DFT results

Within PBE+D3(BJ), W3MoTe8 in Pm (+2.25% uniaxial strain along [001]) is found to have a mean atomic volume of 25 Å3/atom.
Mg3Cd5O8 in Pm, No. 6 was studied in SevenNet-0 (machine-learned potential), where its lowest zone-center optical phonon frequency (negative if imaginary) equals 51.53 1/cm.
TaSi3C4 in P3m1, No. 156 (-3% strain applied along the [11-20] axis) was studied in PET-MAD-S 1.6 (machine-learned potential), where its strain energy equals 13.04 meV per atom and its uniaxial tensile stress (negative in compression) equals -12.61 GPa.
Within PBE, RuCoCuAl3 in Amm2, No. 38 (+1.2% strain applied along the [100] axis) is found to have a DOS near E_F (about ±0.2 eV) of 0.443 states/eV per atom, a spin polarization near E_F of -9.77 %, a largest atomic spin magnetic moment of 0.489 Bohr magnetons, a strain energy of 0.732 meV per atom and a uniaxial tensile stress (negative in compression) of 1.685 GPa.
Within LDA, NbMoS2Se2 in P3m1, No. 156 is found to have a DOS near E_F (about ±0.2 eV) of 0.462 states/eV per atom.
cubic cadmium telluride in F-43m, No. 216 (+1.2% strain applied along the [001] axis) was studied in AM05, where its lowest zone-center optical phonon frequency (negative if imaginary) equals 136.6 1/cm.
A15 Mo3Ga was studied in PBEsol, where its DOS near E_F (about ±0.2 eV) equals 0.459 states/eV per atom.
Within SevenNet-l3i5 (machine-learned potential), Fe3Co10Ni in P3m1, No. 156 is found to have a mean atomic volume of 10 Å3/atom.
Within PBEsol, CSi3 in Cm, No. 8 is found to have an average distance from the C site to its 4 nearest neighbors of 1.808 Å.
Measurements on unstrained TiO2 (anatase, I41/amd) find an electron mass of 1 m_e (single crystal). titanium dioxide in P3_221, No. 154 ((11-20)-plane biaxial strain: +2.4%) was studied in r2SCAN (remark: doubtful), where its electron effective mass equals 1.20 m₀.
Ag2Y in Fd-3m, No. 227 (in the unit cell of Li2Y) was studied in PBE, where its Poisson's ratio (Voigt–Reuss–Hill average) equals 0.362, its longitudinal wave velocity of the polycrystalline aggregate equals 3.185 km/s, its transverse wave speed c_T in a polycrystalline solid equals 1.481 km/s and its Θ_D (elastic) equals 172.8 K.
Experiment gives InSb (F-43m) a highest zone-centre phonon of 179.5 cm⁻¹ (300 K, THz-TDS and far-FTIR reflectivity). Within r2SCAN, wurtzite InSb in P63mc (remark: without LO-TO splitting) is found to have an ω_max(Γ) of 176 1/cm.
Within MACE-MPA-0 (machine-learned potential), Li3BiS3 in R3c, No. 161 (at a pressure of 5 GPa) is found to have a mean atomic volume of 18 Å3/atom.
Within PBEsol, lanthanum yttrium oxide in P3m1, No. 156 (-2% strain applied along the [0001] axis) is found to have a ⟨ε_⊥⟩ of 0.538 %.
Within optB88-vdW, Li2PbNAs in P4/mmm, No. 123 is found to have a lowest zone-center optical phonon frequency (negative if imaginary) of -52.38 1/cm.
Na4Au3 in Cmmm, No. 65 ((001)-plane biaxial strain: +0.5%) was studied in revPBE, where its DOS near E_F (about ±0.2 eV) equals 0.256 states/eV per atom.
Within PBEsol, Zn3S2Se in P3m1, No. 156 (at a pressure of 6 GPa) is found to have a dilatation ΔV/V of -6.730 %.
Within PBEsol+SOC, a two-dimensional structure of TaSnS4 is found to have a calculated bandgap energy of 0.0 eV.
In the lab, AlSb (phase not stated) shows a band gap of 1.6 eV (indirect, approximate absorption edge, optical absorption). wurtzite aluminum antimonide was studied in PBE+D3(BJ), where its calculated bandgap energy equals 1.0 eV.
Within r2SCAN, Cd2SeTe in R3m, No. 160 is found to have a mean atomic volume of 32 Å3/atom.
Within LDA, TaRuIrCo in Pmmm (+0.8% uniaxial strain along [100]) is found to have a DOS near E_F (about ±0.2 eV) of 0.832 states/eV per atom, an average Fermi velocity of 4.086 10⁵ m/s, a strain energy of 0.659 meV per atom and a uniaxial tensile stress (negative in compression) of 2.050 GPa.
Experimentally, unstrained Cu2ZnGeSe4 (I-42m) has a volume of 21.73 Å³/atom (diffraction). stannite copper zinc germanium selenide ((001)-plane biaxial strain: +3%) was studied in LDA, where its mean atomic volume equals 21 Å3/atom.
Within PBEsol, Cd3S2Se in P-3m1, No. 164 ((10-10)-plane biaxial strain: +1.5%) is found to have a mean atomic volume of 21 Å3/atom.
Hf2Zr3O10 in C2/m, No. 12 was studied in PBE, where its electron effective mass equals 0.91 m₀.
Within r2SCAN, AlIn5NAs5 in Pm, No. 6 is found to have a mean atomic volume of 25 Å3/atom.
MoFeCo3Cu3 in P-4m2, No. 115 was studied in MACE-MPA-0 (machine-learned potential) (remark: without LO-TO splitting), where its ω_max(Γ) equals 242 1/cm.
Al4P2AsSb in Cm, No. 8 was studied in PBE, where its bulk elastic modulus equals 68 GPa.
Within LDA, GaAlSb2 in R3m, No. 160 ((0001)-plane biaxial strain: -1%) is found to have a lowest zone-center optical phonon frequency (negative if imaginary) of 46.42 1/cm.
HfPd2 in I4/mmm, No. 139 ((001)-plane biaxial strain: +0.8%) was studied in PBE, where its DOS near E_F (about ±0.2 eV) equals 0.605 states/eV per atom, its average Fermi velocity equals 4.198 10⁵ m/s, its strain energy equals 1.396 meV per atom and its avg. in-plane stress (+ = tension) equals 1.932 GPa.
Within r2SCAN, CoPt2Ni in Pmmm (+3% biaxial strain in the (100) plane) is found to have a net magnetic moment μ of 0.9 μ_B/atom.
Within SevenNet-0 (machine-learned potential), In3AlO6 in R3, No. 146 is found to have a G_Hill of 64.18 GPa, a modulus of elasticity (Hill average) of 169.9 GPa, a c11 of 278.1 GPa, a c12 of 141.5 GPa, a c13 of 103.8 GPa and a c33 of 212.4 GPa.
Experiment gives unstrained SrSbSe2F (P4/nmm) a = 4.193, c = 14.214 Å (powder diffraction). SrSbSe2F in P4/nmm, No. 129 ((001)-plane biaxial strain: +1.2%) was studied in PBE+D3(BJ), where its cell parameter a equals 4.125 Å, its c equals 14.11 Å, its calculated density equals 5.342 g cm⁻³, its mean nearest-neighbour (NN) spacing equals 2.609 Å, its shortest bond length from Sb to its first coordination sphere equals 2.547 Å and its distance from Sb to its farthest first-shell neighbor equals 2.547 Å.